Computed values

Within DFT (LDA), Ge2SeTe in R3m is found to have an isotropic shear modulus μ (Hill approximation) of 18.58 GPa, a polycrystalline Young's modulus (Hill) of 48.88 GPa, a C11 of 85.07 GPa, a C12 of 35.17 GPa and a C13 of 27.01 GPa.

L12 Ni3Pd in Pm-3m was studied in MACE-MPA-0 (machine-learned potential), where its isotropic shear modulus μ (Hill approximation) equals 88.56 GPa, its polycrystalline Young's modulus (Hill) equals 230.5 GPa, its C11 equals 266.4 GPa, its C12 equals 157.0 GPa, its C44 equals 122.3 GPa and its ν (Hill average) equals 0.301.

orthorhombic Al5As4Sb in Imm2 was studied in PET-OMAD-S (machine-learned potential), where its isotropic shear modulus μ (Hill approximation) equals 34.36 GPa, its polycrystalline Young's modulus (Hill) equals 87.20 GPa, its ν (Hill average) equals 0.269, its H_V (empirical estimate) equals 5.188 GPa, its longitudinal sound velocity v_l (polycrystalline) equals 5.316 km/s and its transverse acoustic velocity v_T in polycrystalline form equals 2.989 km/s.

Within SevenNet-l3i5 (machine-learned potential), MgHfAs2 in R-3m is found to have an isotropic shear modulus μ (Hill approximation) of 33.33 GPa, a polycrystalline Young's modulus (Hill) of 87.44 GPa, a C11 of 122.6 GPa, a C12 of 47.40 GPa, a C13 of 56.02 GPa and a C33 of 134.9 GPa.

Within PET-OMat-S (machine-learned potential), tetragonal MnVCo6Al4 in I4/mmm is found to have an isotropic shear modulus μ (Hill approximation) of 98.04 GPa, a polycrystalline Young's modulus (Hill) of 247.7 GPa, a highest Gamma-point phonon wavenumber of the calculated cell of 371.3 1/cm, an energy of mixing ΔE_mix (reference states: MnCo3Al2 and VCo3Al2, both in space group P4/mmm) of -19.58 meV per atom, a ν (Hill average) of 0.263 and a longitudinal sound velocity v_l (polycrystalline) of 6.751 km/s.

Within MACE-MPA-0 (machine-learned potential), orthorhombic Fe9SnSi2 in Immm is found to have an isotropic shear modulus μ (Hill approximation) of 71.43 GPa, a polycrystalline Young's modulus (Hill) of 190.1 GPa, a highest Gamma-point phonon wavenumber of the calculated cell of 316.8 1/cm, an energy of mixing ΔE_mix (reference states: Fe3Sn and Fe3Si, both in space group Fm-3m) of 12.56 meV per atom, a ν (Hill average) of 0.331 and a longitudinal sound velocity v_l (polycrystalline) of 6.021 km/s.

CaMg2In2N4 in Cm was studied in PET-MAD-S 1.6 (machine-learned potential), where its isotropic shear modulus μ (Hill approximation) equals 49.66 GPa, its polycrystalline Young's modulus (Hill) equals 128.1 GPa, its ν (Hill average) equals 0.290, its longitudinal sound velocity v_l (polycrystalline) equals 5.927 km/s, its transverse acoustic velocity v_T in polycrystalline form equals 3.223 km/s and its Debye temperature (elastic) equals 439.5 K.

MgAlInSe4 in Imma was studied in PET-OMAD-S (machine-learned potential), where its isotropic shear modulus μ (Hill approximation) equals 20.51 GPa, its polycrystalline Young's modulus (Hill) equals 55.22 GPa, its highest Gamma-point phonon wavenumber of the calculated cell equals 319.1 1/cm, its energy of mixing ΔE_mix (reference states: MgAl2Se4 and MgIn2Se4, both in space group Fd-3m) equals 9.626 meV per atom, its ν (Hill average) equals 0.346 and its longitudinal sound velocity v_l (polycrystalline) equals 4.264 km/s.

Within PET-OMat-S+D3(BJ) (machine-learned potential), vacancy-ordered double perovskite Cs2ZrBr6 is found to have an isotropic shear modulus μ (Hill approximation) of 5.84 GPa, a polycrystalline Young's modulus (Hill) of 15.34 GPa, a C11 of 18.76 GPa, a C12 of 11.07 GPa, a C44 of 7.74 GPa and a ν (Hill average) of 0.312.

Within PET-OMAD-S (machine-learned potential), cubic Ti2MoPt in Fm-3m is found to have an isotropic shear modulus μ (Hill approximation) of 84.41 GPa, a polycrystalline Young's modulus (Hill) of 220.3 GPa, a C11 of 318.6 GPa, a C12 of 122.9 GPa, a C44 of 76.48 GPa and a ν (Hill average) of 0.305.

Within EAM (force field), monoclinic W5Ta4 in C2/m is found to have an isotropic shear modulus μ (Hill approximation) of 109.8 GPa, a polycrystalline Young's modulus (Hill) of 286.9 GPa, a ν (Hill average) of 0.307, a longitudinal sound velocity v_l (polycrystalline) of 4.657 km/s, a transverse acoustic velocity v_T in polycrystalline form of 2.459 km/s and a Debye temperature (elastic) of 320.2 K.

Within DFT (PBEsol), monoclinic CdAt3 in C2 is found to have an isotropic shear modulus μ (Hill approximation) of 4.19 GPa, a polycrystalline Young's modulus (Hill) of 10.46 GPa, a ν (Hill average) of 0.247, a longitudinal sound velocity v_l (polycrystalline) of 1.336 km/s and a transverse acoustic velocity v_T in polycrystalline form of 0.774 km/s.

tetragonal VCuAl in P4/nmm was studied in MACE-MPA-0 (machine-learned potential), where its isotropic shear modulus μ (Hill approximation) equals 59.35 GPa, its polycrystalline Young's modulus (Hill) equals 155.8 GPa, its C11 equals 169.4 GPa, its C12 equals 127.6 GPa, its C13 equals 106.5 GPa and its C33 equals 227.0 GPa.

tetragonal MgFePt2 in P4/mmm was studied in SevenNet-l3i5 (machine-learned potential) (remark: doubtful: it relaxed to a cell whose proportions differ from the given one's by over 8%), where its isotropic shear modulus μ (Hill approximation) equals 58.12 GPa, its polycrystalline Young's modulus (Hill) equals 159.5 GPa, its C11 equals 317.8 GPa, its C12 equals 143.5 GPa, its C13 equals 161.7 GPa and its C33 equals 305.7 GPa.

rhombohedral InCuSe2 in R-3m was studied in PET-MAD-S 1.6 (machine-learned potential), where its isotropic shear modulus μ (Hill approximation) equals 11.86 GPa, its polycrystalline Young's modulus (Hill) equals 33.04 GPa, its C11 equals 64.43 GPa, its C12 equals 28.17 GPa, its C13 equals 37.86 GPa and its C33 equals 180.1 GPa. When InCuSe2 (I-42d) is measured, the shear modulus is 21.81 GPa (polycrystal, 295 K, from pulse-echo speeds of sound). When InCuSe2 (chalcopyrite, I-42d) is measured, the Young's modulus is 68.8 GPa (ultrasound).

Within hybrid DFT (HSE06), cubic Ba2TiSnS6 in Fm-3m is found to have an isotropic shear modulus μ (Hill approximation) of 38.52 GPa, a polycrystalline Young's modulus (Hill) of 98.58 GPa, a C11 of 124.3 GPa, a C12 of 49.74 GPa, a C44 of 39.38 GPa and a ν (Hill average) of 0.280.

Within DFT (PBEsol), rhombohedral Cs2AuI in R-3m is found to have an isotropic shear modulus μ (Hill approximation) of 4.49 GPa, a polycrystalline Young's modulus (Hill) of 11.70 GPa, a C11 of 15.63 GPa, a C12 of 5.41 GPa and a C13 of 8.36 GPa.

Within PET-OMAD-S (machine-learned potential), γ-TiAl in P4/mmm is found to have an isotropic shear modulus μ (Hill approximation) of 62.60 GPa, a polycrystalline Young's modulus (Hill) of 157.1 GPa, a C11 of 171.3 GPa, a C12 of 59.09 GPa, a C13 of 83.79 GPa and a C33 of 167.8 GPa. Experiment gives TiAl (γ, P4/mmm) a shear modulus of 70.1 GPa and a Young's modulus of 170 GPa (approximate value).

Within SevenNet-0+D3(BJ) (machine-learned potential), SrCaAl2Si2O8F2 in C2 is found to have an isotropic shear modulus μ (Hill approximation) of 58.19 GPa, a polycrystalline Young's modulus (Hill) of 150.6 GPa, a highest Gamma-point phonon wavenumber of the calculated cell of 944.1 1/cm, a ν (Hill average) of 0.294, a longitudinal sound velocity v_l (polycrystalline) of 7.296 km/s and a transverse acoustic velocity v_T in polycrystalline form of 3.943 km/s.

tetragonal ScRuZn2 in I4/mmm was studied in PET-OMAD-S (machine-learned potential), where its isotropic shear modulus μ (Hill approximation) equals 51.67 GPa, its polycrystalline Young's modulus (Hill) equals 137.1 GPa, its C11 equals 170.7 GPa, its C12 equals 125.3 GPa, its C13 equals 103.3 GPa and its C33 equals 182.8 GPa.

Within DFT (PBEsol), NaYSSe in R3m is found to have an isotropic shear modulus μ (Hill approximation) of 28.97 GPa, a polycrystalline Young's modulus (Hill) of 71.51 GPa, a C11 of 100.9 GPa, a C12 of 26.83 GPa and a C13 of 23.95 GPa.

AuCu4Pd in F-43m was studied in PET-OMat-S (machine-learned potential), where its isotropic shear modulus μ (Hill approximation) equals 44.45 GPa, its polycrystalline Young's modulus (Hill) equals 120.7 GPa, its C11 equals 183.2 GPa, its C12 equals 120.0 GPa, its C44 equals 55.91 GPa and its ν (Hill average) equals 0.357.

Within MACE-MPA-0 (machine-learned potential), tetragonal ScRh2NiB in P4/mmm is found to have an isotropic shear modulus μ (Hill approximation) of 64.04 GPa, a polycrystalline Young's modulus (Hill) of 171.4 GPa, a C11 of 335.1 GPa, a C12 of 109.5 GPa, a C13 of 101.2 GPa and a C33 of 297.9 GPa.

Within MACE-MPA-0 (machine-learned potential), rhombohedral MgCd5ZnTe7 in R3m is found to have an isotropic shear modulus μ (Hill approximation) of 12.43 GPa, a polycrystalline Young's modulus (Hill) of 33.27 GPa, a C11 of 54.51 GPa, a C12 of 25.86 GPa, a C13 of 21.87 GPa and a C33 of 61.33 GPa.

rhombohedral Mg2Pd3As in R-3m was studied in SevenNet-0 (machine-learned potential), where its isotropic shear modulus μ (Hill approximation) equals 26.47 GPa, its polycrystalline Young's modulus (Hill) equals 73.12 GPa, its C11 equals 134.6 GPa, its C12 equals 75.03 GPa, its C13 equals 82.05 GPa and its C33 equals 190.8 GPa.

orthorhombic Cd7S4Se3 in Imm2 was studied in Stillinger-Weber (force field), where its isotropic shear modulus μ (Hill approximation) equals 36.71 GPa, its polycrystalline Young's modulus (Hill) equals 90.87 GPa, its ν (Hill average) equals 0.237, its longitudinal sound velocity v_l (polycrystalline) equals 4.507 km/s, its transverse acoustic velocity v_T in polycrystalline form equals 2.644 km/s and its Debye temperature (elastic) equals 294.5 K.

Within DFT (LDA), tetragonal BaSrCl4 in P4/nmm (2:2 superlattice) is found to have an isotropic shear modulus μ (Hill approximation) of 14.39 GPa, a polycrystalline Young's modulus (Hill) of 38.84 GPa, a ν (Hill average) of 0.349, a longitudinal sound velocity v_l (polycrystalline) of 4.171 km/s, a transverse acoustic velocity v_T in polycrystalline form of 2.006 km/s and a Debye temperature (elastic) of 220.1 K.

Within MACE-MPA-0 (machine-learned potential), rhombohedral In3SnPb2Sb3 in R3 is found to have an isotropic shear modulus μ (Hill approximation) of 9.97 GPa, a polycrystalline Young's modulus (Hill) of 26.60 GPa, a highest Gamma-point phonon wavenumber of the calculated cell of 109.0 1/cm, an energy of mixing ΔE_mix (reference states: InSnSb and InPbSb, both in space group P3m1) of 3.620 meV per atom, a ν (Hill average) of 0.334 and a longitudinal sound velocity v_l (polycrystalline) of 2.346 km/s.

monoclinic RbPbSbBr4Cl2 in C2 was studied in PET-MAD-S 1.6 (machine-learned potential), where its isotropic shear modulus μ (Hill approximation) equals 3.20 GPa, its polycrystalline Young's modulus (Hill) equals 8.80 GPa, its highest Gamma-point phonon wavenumber of the calculated cell equals 210.2 1/cm, its energy of mixing ΔE_mix (reference states: RbPbSbCl6 and RbPbSbBr6, both in space group P312) equals -1.159 meV per atom, its ν (Hill average) equals 0.374 and its longitudinal sound velocity v_l (polycrystalline) equals 2.052 km/s.

Within MACE-MPA-0 (machine-learned potential), rhombohedral Cd2Sc2O5 in R3m is found to have an isotropic shear modulus μ (Hill approximation) of 29.32 GPa, a polycrystalline Young's modulus (Hill) of 81.53 GPa, a C11 of 177.9 GPa, a C12 of 117.5 GPa, a C13 of 80.21 GPa and a C33 of 205.6 GPa.

orthorhombic Zr3SnO8 in Immm was studied in DFT (PBEsol), where its isotropic shear modulus μ (Hill approximation) equals 92.62 GPa, its polycrystalline Young's modulus (Hill) equals 241.6 GPa, its highest Gamma-point phonon wavenumber of the calculated cell equals 759.2 1/cm, its energy of mixing ΔE_mix (reference states: SnO2 and ZrO2, both in space group P42/mnm) equals 19.69 meV per atom, its ν (Hill average) equals 0.304 and its longitudinal sound velocity v_l (polycrystalline) equals 7.602 km/s.

Within SevenNet-l3i5 (machine-learned potential), monoclinic Y10BC in C2/m is found to have an isotropic shear modulus μ (Hill approximation) of 16.05 GPa, a polycrystalline Young's modulus (Hill) of 42.99 GPa, a highest Gamma-point phonon wavenumber of the calculated cell of 428.6 1/cm, a ν (Hill average) of 0.339, a longitudinal sound velocity v_l (polycrystalline) of 3.822 km/s and a transverse acoustic velocity v_T in polycrystalline form of 1.885 km/s.